Calculated properties

BiOF (R-3m) by PBE => energy of formation -1.74 eV/atom
BiNbO4 (I41/a, tetragonal) by r2SCAN+rVV10 => energy of formation -2.33 eV/atom
LiBiNi2O6 (R3, rhombohedral) by r2SCAN => energy of formation -1.18 eV/atom
Mo2B4C (P63/mmc, hexagonal) by r2SCAN => energy of formation -0.22 eV/atom
Pa3U (I4/mmm, tetragonal) by PBE => energy of formation 0.09 eV/atom
L21 Fe2NbGa by r2SCAN => energy of formation -0.14 eV/atom
Fe2Co4B3 (I4/mcm, tetragonal) by r2SCAN => energy of formation -0.20 eV/atom
Eu(OH)Cl·2H2O (P21, monoclinic) by r2SCAN+rVV10 => energy of formation -1.53 eV/atom
RbNbB2O6 (Pmn21, orthorhombic) by r2SCAN => energy of formation -2.70 eV/atom
Rb13Fe4O17 (P-1) by r2SCAN+U => energy of formation -1.46 eV/atom
Li2CrO3 (Cmcm, orthorhombic) by r2SCAN+U => energy of formation -2.21 eV/atom
Ti2H3 (P42/nnm) by PBE => energy of formation -0.43 eV/atom; vs experiment: TiH1.5 (alloy, Fm-3m): formation enthalpy = -98.39 kJ/mol (reaction calorimetry with H2 gas at 323 K)
AgTaO3 (P-62m, hexagonal) by r2SCAN => energy of formation -2.21 eV/atom
Hf3Zr4Co2B10 (Cmmm, orthorhombic), non-spin-polarized by r2SCAN => energy of formation -0.86 eV/atom
UPtAs (Cc, monoclinic) by r2SCAN => energy of formation -0.98 eV/atom
Ti4CN3 (Pm-3m, cubic) by r2SCAN => energy of formation -1.73 eV/atom
beta-TaON (P21/c, monoclinic) by PBE => energy of formation -1.91 eV/atom
RuSeS (P213, cubic) by r2SCAN => energy of formation -0.59 eV/atom
LiFeGe (Cmcm, orthorhombic), non-spin-polarized by r2SCAN => energy of formation 0.14 eV/atom
K2CaSe2 (P-3m1, trigonal) by r2SCAN+rVV10 => energy of formation -1.56 eV/atom
RbLiTiF6 (P-1, triclinic), non-spin-polarized by r2SCAN+U => energy of formation -3.42 eV/atom
SrCaFeH6 (F-43m) by PBE => energy of formation -0.52 eV/atom
Mn3PtBe (P212121, orthorhombic) by r2SCAN => energy of formation -0.40 eV/atom
GdPtGe2 (Immm, orthorhombic) by r2SCAN => energy of formation -0.92 eV/atom